DFT (PBEsol) predicts that a Mn-on-Fe substitution (Mn(Fe)) (site 1 of 2) in C14 Fe2Sc (with 12.5% manganese) has a length of lattice vector a of 4.829 Å, a c of 7.876 Å, a mean distance between the dopant and its 6 nearest neighbours of 2.418 Å and a change in average atomic volume of -0.380 %.

DFT (PBEsol) gives IrCo5 in Cmmm a length of lattice vector a of 3.545 Å, a b-axis length of 10.52 Å, a c of 3.550 Å, a D_calc of 12.21 g/cm³, an average nearest-neighbor distance ⟨d_NN⟩ of 2.456 Å and a minimum atomic pair distance r_min of 2.429 Å.

DFT (PBEsol) predicts that a Pd-on-Ni substitution (Pd(Ni)) in nickel trialuminide (NiAl3) in Cmmm (with 12.5% palladium) has a length of lattice vector a of 5.219 Å, a b-axis length of 7.567 Å, a c of 2.843 Å, a mean distance between the dopant and its 12 nearest neighbours of 2.753 Å and a change in average atomic volume of 0.993 %.

DFT (PBE) predicts that a Pd-on-Pt substitution (Pd(Pt)) in FeNiPtTa in P4mm (with 25% palladium) has a length of lattice vector a of 2.775 Å, a c of 7.338 Å, a mean distance between the dopant and its 12 nearest neighbours of 2.778 Å and a change in average atomic volume of -0.108 %.

DFT (PBE) predicts that Ga substituting for Si (4-fold site) in Sn2GeSi3N8 in Imm2 (1 in 6) has a length of lattice vector a of 5.935 Å, a b-axis length of 5.989 Å, a c of 8.387 Å, a mean distance between the dopant and its 4 nearest neighbours of 2.005 Å and a change in average atomic volume of 2.187 %.

DFT (PBEsol) predicts that zirconium nitride (ZrN) in P6_3/mmc has a length of lattice vector a of 3.158 Å, a c of 5.429 Å, a D_calc of 7.455 g/cm³, an average nearest-neighbor distance ⟨d_NN⟩ of 2.273 Å and a minimum atomic pair distance r_min of 2.273 Å. Measurements on ZrN (cubic, Fm-3m) find a density of 7.3 g/cm³ (293 K).

DFT (PBE) gives AlGa5P6 in P1 a length of lattice vector a of 3.894 Å, a b-axis length of 6.742 Å and a c of 10.30 Å.

DFT (PBEsol) predicts that HfNb3O8 in Pmmm has a length of lattice vector a of 3.004 Å, a b-axis length of 6.852 Å, a c of 6.922 Å, a D_calc of 6.822 g/cm³, an average nearest-neighbor distance ⟨d_NN⟩ of 2.026 Å and an average distance d_avg from Nb to the 6 nearest atoms of 2.050 Å.

DFT (PBEsol) predicts that a Fe-on-Zn substitution (Fe(Zn)) (site 2 of 3) in MgO4Zn3 in P3m1 (1/12 substitution) has a length of lattice vector a of 3.255 Å, a c of 10.38 Å, a mean distance between the dopant and its 4 nearest neighbours of 1.958 Å and a change in average atomic volume of 0.360 %.

r²SCAN+D3(BJ) gives Bi2S3Sb2Te3 in Cm a length of lattice vector a of 7.177 Å, a b-axis length of 4.143 Å, a c of 19.80 Å, a D_calc of 6.481 g/cm³, an average nearest-neighbor distance ⟨d_NN⟩ of 2.911 Å and an average distance d_avg from Te to the 3 nearest atoms of 2.978 Å.

DFT (PBEsol) gives GeSbZr in P4/nmm a length of lattice vector a of 3.787 Å, a c of 8.608 Å, a D_calc of 7.683 g/cm³, an average nearest-neighbor distance ⟨d_NN⟩ of 2.826 Å and a minimum atomic pair distance r_min of 2.678 Å.

DFT (PBE) predicts that a Pb-on-In substitution (Pb(In)) (site 2 of 4) in GaIn2Sb3 in Pm (with 12.5% lead) has a length of lattice vector a of 8.024 Å, a b-axis length of 4.621 Å, a c of 11.29 Å, a mean distance between the dopant and its 4 nearest neighbours of 2.983 Å and a change in average atomic volume of 1.729 %.

DFT (PBEsol) gives a P-on-O substitution (P(O)) in wurtzite zinc oxide (1/18 substitution) a length of lattice vector a of 3.260 Å, a c of 5.315 Å, a mean distance between the dopant and its 4 nearest neighbours of 2.239 Å and a change in average atomic volume of 3.110 %.

DFT (PBE) predicts that GaN3Sc2 in Immm has a length of lattice vector a of 3.143 Å, a b-axis length of 4.515 Å, a c of 9.324 Å, a D_calc of 5.061 g/cm³, an average nearest-neighbor distance ⟨d_NN⟩ of 2.193 Å and a minimum atomic pair distance r_min of 2.182 Å.

DFT (PBE) gives Nb substituting for W in WO3 in Im-3 (25% Nb) a length of lattice vector a of 7.725 Å, a mean distance between the dopant and its 6 nearest neighbours of 1.971 Å and a change in average atomic volume of 2.239 %.

PBE+D3(BJ) gives ClNb2S5Se2Sn2 in P3m1 (middle pair) a length of lattice vector a of 7.150 Å, a c of 11.78 Å and a d_min(Cl–Cl) of 5.100 Å.

PBE+D3(BJ) gives Sn4S7Se in P3m1 a length of lattice vector a of 3.685 Å, a c of 23.26 Å, a D_calc of 4.725 g/cm³, an average nearest-neighbor distance ⟨d_NN⟩ of 2.594 Å and an average distance d_avg from Sn to the 6 nearest atoms of 2.598 Å.

DFT (PBEsol) predicts that a Hf-on-Mo substitution (Hf(Mo)) (site 4 of 4) in Mo4Ta3Ti in Cmm2 (with 25% hafnium) has a length of lattice vector a of 3.211 Å, a b-axis length of 4.717 Å, a c of 17.84 Å, a mean distance between the dopant and its 14 nearest neighbours of 3.061 Å and a change in average atomic volume of 4.171 %.

DFT (PBE) predicts that AgBaF3 in Pm-3m has a length of lattice vector a of 4.572 Å, a D_calc of 5.250 g/cm³, an average nearest-neighbor distance ⟨d_NN⟩ of 2.475 Å and an average distance d_avg from Ag to the 6 nearest atoms of 2.286 Å.

DFT (r2SCAN) gives BaZnOS in Cmcm a length of lattice vector a of 3.954 Å, a b-axis length of 12.90 Å and a c of 6.125 Å. In experiments on BaZnOS (Cmcm), a = 3.962, b = 12.854, c = 6.117 Å (240 K, diffraction, on the paper's own axes).

DFT (PBEsol) predicts that a Zn-on-In substitution (Zn(In)) (next to 3 As and 1 Sb) in AsIn2Sb in P3m1 (with 5.56% zinc) has a length of lattice vector a of 4.407 Å, a c of 7.349 Å, a mean distance between the dopant and its 4 nearest neighbours of 2.551 Å and a change in average atomic volume of -1.572 %.

DFT (PBEsol) predicts that wurtzite cadmium selenide has a length of lattice vector a of 4.312 Å and a c of 7.036 Å. In experiments on it, a = 4.3 Å (hexagonal, point group 6mm, single crystal).

DFT (PBE) gives cobalt disilicide (CoSi2) in P-3m1 a length of lattice vector a of 2.818 Å, a c of 5.391 Å, a D_calc of 5.155 g/cm³, an average nearest-neighbor distance ⟨d_NN⟩ of 2.340 Å and a minimum atomic pair distance r_min of 2.340 Å. In the lab, CoSi2 (cubic, Fm-3m) shows a density of 5 g/cm³.

DFT (PBE) gives a Zn-on-Al substitution (Zn(Al)) in AlCu2InO4 in P-3m1 (1/4 substitution) a length of lattice vector a of 3.145 Å, a c of 11.59 Å, a mean distance between the dopant and its 6 nearest neighbours of 2.166 Å and a change in average atomic volume of 2.203 %.

DFT (PBE) predicts that Al2CuRu in P4/mmm has a length of lattice vector a of 3.073 Å, a c of 5.725 Å, a D_calc of 6.712 g/cm³, an average nearest-neighbor distance ⟨d_NN⟩ of 2.590 Å and a minimum atomic pair distance r_min of 2.577 Å.

DFT (PBEsol) gives a Cd-on-Al substitution (Cd(Al)) (next to 4 As) in Al2As3Ga2Sb in C2 (1/12 substitution) a length of lattice vector a of 8.216 Å, a b-axis length of 11.64 Å, a c of 4.078 Å, a mean distance between the dopant and its 4 nearest neighbours of 2.616 Å and a change in average atomic volume of 0.575 %.

PBE+D3(BJ) predicts that CdCl2-type cadmium bromide in R-3m has a length of lattice vector a of 3.998 Å and a c of 18.92 Å. Experiment gives it a = 3.95 Å.

DFT (PBEsol) predicts that AlAs5In4 in R3m has a length of lattice vector a of 4.249 Å, a c of 52.04 Å, a D_calc of 5.270 g/cm³, an average nearest-neighbor distance ⟨d_NN⟩ of 2.579 Å and a minimum atomic pair distance r_min of 2.455 Å.

DFT (PBE) predicts that a two-dimensional crystal of HfSe4Ta has a length of lattice vector a of 3.621 Å, a b-axis length of 6.298 Å, an average nearest-neighbor distance ⟨d_NN⟩ of 2.630 Å, a geometric thickness (center to center of the outermost atoms) of 3.257 Å and an average distance d_avg from Hf to the 6 nearest atoms of 2.673 Å.

DFT (r2SCAN) gives a Ti-on-Sc substitution (Ti(Sc)) in C14 Ru2Sc (with 8.33% titanium) a length of lattice vector a of 5.086 Å, a c of 8.625 Å, a mean distance between the dopant and its 16 nearest neighbours of 3.026 Å and a change in average atomic volume of -0.597 %.

PBE+D3(BJ) predicts that VSe2 in P-3m1 has a length of lattice vector a of 3.303 Å, a c of 5.973 Å, a D_calc of 6.148 g/cm³, an average nearest-neighbor distance ⟨d_NN⟩ of 2.473 Å and an average layer-to-layer distance of 5.973 Å. In the lab, VSe2 (P-3m1) shows a = 3.35, c = 6.1 Å (1T).

DFT (PBE) gives a Co-on-Cu substitution (Co(Cu)) in CuHf2Sb3 in P-4m2 (1/4 substitution) a length of lattice vector a of 3.907 Å, a c of 8.575 Å, a mean distance between the dopant and its 8 nearest neighbours of 2.798 Å and a change in average atomic volume of -0.626 %.